Calculated properties

[PET-OMAD-S (machine-learned potential)] LaZrSi3 (P63/mmc): bulk modulus = 99 GPa
[r2SCAN meta-GGA] SrPtZnSi2 (F222): calculated band gap = 0.00 eV
[vdW-DF-C09] CdZnTe2 (I-42d): formation energy = -0.28 eV per atom
[AM05] NaLuRuH6 (F-43m), +4.5% shear strain between [110] and [001]: energy relative to the unstrained cell = 3.038 meV/atom, shear stress = 2.296 GPa
[r2SCAN meta-GGA] C11b Ti2Pd, -2.25% uniaxial strain along [100], other dimensions held: mean distance to the nearest neighbour = 2.714 Å, shortest distance from Pd to its first shell of neighbours = 2.714 Å, longest distance from Pd to its first shell of neighbours = 2.714 Å
[DFT (PBEsol)] TiNiCuAl (P63mc) (remark: without LO-TO splitting): highest zone-center phonon = 374 cm⁻¹
[DFT (PBEsol)] Cs2RuZnC6N6 (Fm-3m): calculated smallest direct gap = 4.677 eV
[r2SCAN meta-GGA] Au3PS4 (P-43m): lowest optical phonon at the zone centre (negative if imaginary) = -34.35 cm⁻¹
[MACE-MPA-0 (machine-learned potential)] CaLa2SnO6 (R3): shear modulus (Hill average) = 50.92 GPa, Young's modulus (Hill average) = 130.2 GPa, elastic constant C11 = 199.6 GPa, elastic constant C12 = 95.22 GPa, elastic constant C13 = 55.25 GPa, elastic constant C33 = 118.2 GPa
[r2SCAN+D4] zinc-blende BeSe (F-43m), at 5 GPa (remark: without LO-TO splitting): highest zone-center phonon = 544 cm⁻¹; vs experiment: BeSe (F-43m): highest zone-centre phonon = 501 cm⁻¹ (film, Raman scattering)
[vdW-DF-C09] TaIrTiAl (F-43m) (remark: not the ground state): density of states within about 0.2 eV of the Fermi level = 1.012 states/eV per atom, mean Fermi velocity = 2.420 10⁵ m/s, spin polarisation near the Fermi level = -1.92 %, largest spin moment on one atom = 1.202 μB
[DFT-LDA] Rb2Pt (Fm-3m): volume = 36.0 Å³ per atom
[DFT (PBEsol)] Na2Sn2O5 (C2/m) (remark: doubtful): mean electronic relative permittivity = 3.519, long-wavelength refractive index (mean over directions) = 1.876
[DFT (PBEsol)] AgZn2I5 (P1), at 3 GPa: lowest optical phonon at the zone centre (negative if imaginary) = 28.62 cm⁻¹, mean electronic relative permittivity = 6.154, long-wavelength refractive index (mean over directions) = 2.481
[DFT (PBEsol)] ScYAl2N4 (P2/m) (remark: doubtful): electron effective mass = 0.34 electron masses
[r2SCAN+D3(BJ)] BeS (P-3m1): density = 2.188 g/cm³, mean distance to the nearest neighbour = 2.081 Å, lattice constant a = 3.458 Å, lattice constant c = 6.018 Å, mean distance from the S site to its 4 nearest neighbours = 2.110 Å; vs experiment: BeS (ZnS type, F-43m): density = 2.36 g/cm³
[r2SCAN meta-GGA] MgS (F-43m): calculated smallest direct gap = 4.141 eV
[r2SCAN meta-GGA] Zn2SnSiN4 (I-4), -1% biaxial strain in the (001) plane (remark: without LO-TO splitting): highest zone-center phonon = 805 cm⁻¹
[MACE-MPA-0 (machine-learned potential)] Mg3Nb2O8 (C2/m), -3% uniaxial strain along [001]: energy relative to the unstrained cell = 5.090 meV/atom, uniaxial stress, positive in tension = -4.349 GPa
[PET-OMat-S (machine-learned potential)] ScRuNiAl (F-43m): volume = 14.4 Å³ per atom
[PET-MAD-S 1.6 (machine-learned potential)] SrV2PdSe8 (P-3): volume = 24.7 Å³ per atom
[CHGNet 0.3.0+D3(BJ) (machine-learned potential)] BiSbGeO5 (Cm), +1.6% uniaxial strain along [001]: energy relative to the unstrained cell = 0.953 meV/atom, uniaxial stress, positive in tension = 1.351 GPa
[r2SCAN+D3(BJ)-ATM] Fr2CsH3 (I4/mmm): lowest optical phonon at the zone centre (negative if imaginary) = 21.61 cm⁻¹, mean electronic relative permittivity = 3.117, long-wavelength refractive index (mean over directions) = 1.765, birefringence (extraordinary less ordinary index) = -0.001
[PET-OMAD-S (machine-learned potential)] Cd2Zn2SeTe3 (R3m): volume = 29.6 Å³ per atom